Calculations on the (010) surface plane of PdTeSe in No. 12 (7.9 Å thick film) with GGA-PBE yield a DOS within ~0.2 eV of EF of 0.533 states/eV per atom.
Calculations on a slab model of the (0001) surface of CrSn2 (thickness ≈ 10 Å, W substituted for the outermost Cr) with GGA-PBEsol yield a DOS within ~0.2 eV of EF of 0.705 states/eV per atom, a spin polarization ratio near the Fermi energy of -1.43 % and a maximum site-projected spin moment of 2.856 Bohr magnetons.
Calculations on the (010) surface plane of Hf2ZrTi2N5 in No. 44 (4.4 Å thick film) with DFT-LDA yield a DOS within ~0.2 eV of EF of 0.558 states/eV per atom.
With GGA-PBE, we obtain for the (001) surface plane of PdNiGe in No. 129 (12.4 Å thick film) a DOS within ~0.2 eV of EF of 0.200 states/eV per atom.
Calculations on the (110) surface plane of fcc Ca in No. 225 (11.7 Å thick film) with r²SCAN yield a DOS within ~0.2 eV of EF of 1.321 states/eV per atom.
With GGA-PBE, we obtain for a (0001) film of AuAg3 (about 10 Å thick, with Mg for the outermost Ag) (remark: doubtful) a DOS within ~0.2 eV of EF of 0.306 states/eV per atom.
Calculations on the (100) surface plane of TaSiAs in No. 129 (5.2 Å thick film) with r²SCAN yield a DOS within ~0.2 eV of EF of 0.769 states/eV per atom.
Calculations on the (100) surface of WMo5 in C2/m (7.7 Å film) with r²SCAN yield a DOS within ~0.2 eV of EF of 0.901 states/eV per atom.
Calculations on the (100) surface plane of RuCuAl4 in No. 97 (6.0 Å thick film) with GGA-PBE yield a DOS within ~0.2 eV of EF of 0.668 states/eV per atom.
With LDA (VWN), we obtain for the (110) surface plane of rock-salt ScN (15.8 Å thick film) (remark: doubtful) a DOS within ~0.2 eV of EF of 0.039 states/eV per atom.
With WC, we obtain for a slab model of the (110) surface of AuInSn2 (~7 Å thick, indexed on the ordered crystal's axes) (remark: doubtful) a DOS within ~0.2 eV of EF of 0.484 states/eV per atom.
Calculations on the (100) surface plane of IrCo2 in No. 71 (3.9 Å thick film) with PW91 (remark: doubtful) yield a DOS within ~0.2 eV of EF of 2.426 states/eV per atom.
With BLYP, we obtain for the (100) surface of Cu2TlSe2 in I4/mmm (5.7 Å film) a DOS within ~0.2 eV of EF of 0.511 states/eV per atom.
Calculations on the (110) surface plane of VTaC2 in No. 123 (4.4 Å thick film) with GGA-PBEsol yield a DOS within ~0.2 eV of EF of 0.496 states/eV per atom.
With GGA-PBEsol, we obtain for a 2D slab of 4H-NbSe2 (5L) a DOS within ~0.2 eV of EF of 0.846 states/eV per atom.
Calculations on the (100) surface plane of PdNiGe2 in No. 31 (3.5 Å thick film) with GGA-PBE yield a DOS within ~0.2 eV of EF of 0.571 states/eV per atom.
Calculations on the (010) surface plane of MnP-type PdSi in No. 62 (6.9 Å thick film) with GGA-PBEsol yield a DOS within ~0.2 eV of EF of 0.368 states/eV per atom.
With PBE+D3(BJ), we obtain for a sheet of SnSTe in P3m1 (4 layers) a DOS within ~0.2 eV of EF of 0.331 states/eV per atom.
With r²SCAN, we obtain for TiSi2-type TiGe2 a DOS within ~0.2 eV of EF of 0.340 states/eV per atom.
With GGA-PBEsol, we obtain for the (110) surface plane of WAs in No. 109 (4.7 Å thick film) a DOS within ~0.2 eV of EF of 0.585 states/eV per atom.
With r²SCAN, we obtain for a sheet of CdI2-type FeBr2 in P-3m1 (1 layer) a DOS within ~0.2 eV of EF of 0.816 states/eV per atom, a spin polarization ratio near the Fermi energy of -100 % and a maximum site-projected spin moment of 3.578 Bohr magnetons.
Calculations on the (001) surface of Pd in Fm-3m (15.5 Å film) with BLYP yield a DOS within ~0.2 eV of EF of 2.119 states/eV per atom.
With GGA-PBEsol, we obtain for a 2D slab of orthorhombic WTe2 (3L) a DOS within ~0.2 eV of EF of 0.215 states/eV per atom.
Calculations on PtCoO2 in R-3m with r²SCAN (remark: doubtful) yield a DOS within ~0.2 eV of EF of 0.123 states/eV per atom.
With PBE+D3(BJ), we obtain for CSi3 in P3m1 a DOS within ~0.2 eV of EF of 0.216 states/eV per atom and an average electron speed at the Fermi level of 4.915 10⁵ m/s.
With GGA-PBE, we obtain for the (100) surface plane of TaMoN in No. 129 (4.6 Å thick film) a DOS within ~0.2 eV of EF of 0.724 states/eV per atom.
Measurements on CaMnSi (P4/nmm) find an ordered moment of 2.84 μB (powder, for Mn, neutron diffraction). Calculations on CaMnSi in No. 129 with r²SCAN yield a DOS within ~0.2 eV of EF of 0.633 states/eV per atom, a spin polarization ratio near the Fermi energy of -45.82 % and a maximum site-projected spin moment of 2.541 Bohr magnetons.
Calculations on a sheet of Mo3ReS5Te3 in Cm (2 layers) with rev-vdW-DF2 yield a DOS within ~0.2 eV of EF of 0.364 states/eV per atom.
With r²SCAN, we obtain for the (001) surface plane of simple cubic Ge (13.5 Å thick film) a DOS within ~0.2 eV of EF of 0.564 states/eV per atom.
With DFT-LDA, we obtain for the (10-10) surface plane of NiAg in No. 166 (6.2 Å thick film) (remark: doubtful) a DOS within ~0.2 eV of EF of 1.378 states/eV per atom.
With GGA-PBE, we obtain for HfTiS2Se2 in No. 10 (remark: doubtful) a DOS within ~0.2 eV of EF of 0.137 states/eV per atom.
Calculations on the (100) surface plane of ordered NbAs0.5P0.5 in No. 44 (8.4 Å thick film) with GGA-PBE yield a DOS within ~0.2 eV of EF of 0.695 states/eV per atom.